- Sr6TaSe8 (strontium tantalum selenide) (Fm-3m): SOGGA enthalpy of formation -1.66 eV/atom
- TiV2NbO8 (titanium vanadium niobium oxide) (P2/m), pressurized to 7.5 GPa: r2SCAN meta-GGA density of states N(E) averaged over approximately EF ± 0.4 eV 0.410 states/eV per atom, spin polarization near the Fermi level 94.52 %, maximum atom-resolved spin moment 1.421 μB
- As2 Se1 Te2 (R-3m): optB88-vdW bulk modulus B 35 GPa
- Li2HfF6 (P-31m): r2SCAN meta-GGA calculated lowest direct band-gap energy E_dir 8.414 eV
- intermetallic CdNi2 (Pnma): AM05 net magnetic moment μ 0.06 μB per atom
- HfZr2TiO8 (hafnium zirconium titanium oxide) (C222), biaxially strained by -1.5% in the (010) plane: DFT (PBEsol) lowest optical phonon frequency at Γ (imaginary shown as negative) 57.96 cm⁻¹, orientationally averaged electronic relative permittivity εr,∞ 4.842, directionally averaged long-wavelength refractive index 2.201
- C6H5FN2 (P-1): r2SCAN+D3(BJ) mass per unit volume 1.470 g cm⁻³, mean nearest-neighbor separation 1.124 Å, length of lattice vector a 5.962 Å, b-axis length 6.964 Å, lattice parameter c 7.780 Å, average distance from the F site to the atoms in its nearest-neighbour shell 1.021 Å
- F2 H1 K1 (C2/m), lattice fixed to that of TlHF2: DFT (PBEsol) bulk modulus B 11 GPa [lab value: unstrained F2 H1 K1 (I4/mcm): bulk modulus = 25.1 GPa (powder)]
- C4H6O2Se2 (P-1): r2SCAN+D3(BJ) lowest optical phonon frequency at Γ (imaginary shown as negative) 43.01 cm⁻¹
- intermetallic CsZn4Bi3 (P4/mmm): optB86b-vdW (remark: doubtful) density of states N(E) averaged over approximately EF ± 0.2 eV 0.124 states/eV per atom
- Ag1 Cl12 Sb2 (P-1): rVV10 (remark: without LO-TO splitting) top zone-centre optical mode 324 cm⁻¹
- intermetallic Mn5Fe2Co3 (P4/mmm), biaxially strained by +1% in the (100) plane: DFT (PBEsol) mean atomic volume 11.0 Å^3/atom
- Sc6Si2BC (C2/m): r2SCAN meta-GGA mass per unit volume 3.202 g cm⁻³, mean nearest-neighbor separation 2.426 Å, length of lattice vector a 11.71 Å, b-axis length 3.487 Å, lattice parameter c 8.863 Å, conventional-cell β 90.98 deg
- CoMn2NbO6 (cobalt manganese niobium oxide) (P1): HSE06 hybrid DFT enthalpy of formation -2.13 eV/atom
- Ba6SnO8 (barium tin oxide) (Fm-3m): HSE06 hybrid DFT calculated band gap 2.91 eV
- intermetallic VNbMoRu3 (P4mm): MACE-MPA-0 (machine-learned potential) enthalpy of formation -0.14 eV/atom
- C1 N1 (P-6m2): r2SCAN meta-GGA mass per unit volume 3.580 g cm⁻³, mean nearest-neighbor separation 1.829 Å, length of lattice vector a 2.455 Å, lattice parameter c 2.313 Å, shortest C–X distance (X any atom) 1.829 Å
- Ba1 Mg2 O7 Si2 (C2/c), biaxially strained by +1.5% in the (001) plane: DFT (PBEsol) lowest optical phonon frequency at Γ (imaginary shown as negative) 54.23 cm⁻¹
- Zr2PtPd3Si4 (zirconium platinum palladium silicide) (P-4m2): DFT (PBEsol) (remark: without LO-TO splitting) top zone-centre optical mode 441 cm⁻¹
- intermetallic Au9CuAg2 (Cmmm): r2SCAN+rVV10 (remark: doubtful: it includes the strain energy of another functional's geometry) enthalpy of formation -0.02 eV/atom
- Hf2PdNi3Al2 (P3m1): vdW-DF2 density of states N(E) averaged over approximately EF ± 0.2 eV 0.617 states/eV per atom
- Ti2MoNi (P4/mmm): DFT (PBEsol) bulk modulus B 175 GPa
- intermetallic Ni8AgAu (P2/m): PBEsol+SOC net magnetic moment μ 0.48 μB per atom
- LaZrP2 (R-3m): optB88-vdW density of states N(E) averaged over approximately EF ± 0.2 eV 0.427 states/eV per atom, average Fermi velocity 5.623 10⁵ m/s
- ErIrSi3 (erbium iridium silicide) (I4mm), uniaxially strained by +0.8% along [001]: DFT (PBEsol) density of states N(E) averaged over approximately EF ± 0.2 eV 1.609 states/eV per atom, spin polarization near the Fermi level -84.83 %, maximum atom-resolved spin moment 2.468 μB, strain-induced change in total energy 0.522 meV per atom, uniaxial normal stress (compression negative) 1.353 GPa
- CrMn2AuN (chromium manganese gold nitride) (P4/mmm): DFT (PBEsol) net magnetic moment μ 1.49 μB per atom
- Al3 Co1 Ir1 Ni1 Zr3 (P-6), biaxially strained by +3.6% in the (0001) plane: SevenNet-0 (machine-learned potential) mean atomic volume 16.7 Å^3/atom
- intermetallic Y2Pt2Ga3 (C2/m): r2SCAN meta-GGA density of states N(E) averaged over approximately EF ± 0.2 eV 0.582 states/eV per atom
- Cd1 Mg3 Se2 Te2 (R3m): HSE06 hybrid DFT calculated band gap 2.11 eV
- intermetallic ZrRuCo4 (F-43m): DFT (PBEsol) enthalpy of formation -0.16 eV/atom
- intermetallic Ti3Ir (P4/mmm): r2SCAN+D3(BJ)-ATM density of states N(E) averaged over approximately EF ± 0.2 eV 1.434 states/eV per atom, average Fermi velocity 2.915 10⁵ m/s, relative total energy (Pm-3n phase taken as zero) 58.55 meV per atom
- Al1 As3 Ga5 N3 (P3m1), lattice fixed to that of In5AlN3As3: MVS density of states N(E) averaged over approximately EF ± 0.4 eV 0.121 states/eV per atom